Calculated properties

[HSE06 hybrid DFT] ilmenite-type ZnSiO3 (space group R-3), +1.2% uniaxial strain along [0001]: unit cell dimension a = 4.740 angstrom, cell parameter along the c axis = 14.00 angstrom, calculated density = 5.174 g/cm³, average nearest-neighbor distance ⟨d_NN⟩ = 1.814 angstrom, min. Si–1NN distance = 1.772 angstrom, d_max from Si to its first coordination shell = 1.806 angstrom [measured: unstrained ZnSiO3 (ilmenite, R-3): a = 4.746, c = 13.757 Å, density = 5.253 g/cm³ (X-ray density, powder X-ray diffraction)]
[HSE06 hybrid DFT] Sc4Bi2SeS (space group I-4m2), on the lattice of In4Bi2SeS: near-Fermi-level density of states (DOS, window half-width ≈ 0.2 eV) = 0.496 states/eV per atom
[AM05] Cd2BeMgTe4 (space group P3m1), in the unit cell of MgBeZn2Te4: reciprocal of the direction-averaged inverse hole effective mass = 0.341 m0
[r2SCAN meta-GGA] Ga3AlO6 (space group R3), biaxially strained by +1% in the (0001) plane: cell volume per atom = 9.5 Å^3/atom
[PET-OMat-S (machine-learned potential)] Pt5Mo3 (space group P4/mmm): cell volume per atom = 15.4 Å^3/atom
[DFT-LDA] GeF4 (space group C2/c): theoretical min. direct gap = 5.532 eV
[DFT (PBEsol)] AgTlO2 (space group R-3m): lowest zone-centre optic mode frequency (negative when imaginary) = 74.32 1/cm
[DFT (PBEsol)] powellite (MoCaO4), biaxially strained by +1% in the (001) plane: theoretical band gap = 3.36 eV [measured: unstrained MoCaO4 (tetragonal scheelite, I41/a): band gap = 4.5 eV (single crystal, optical absorption)]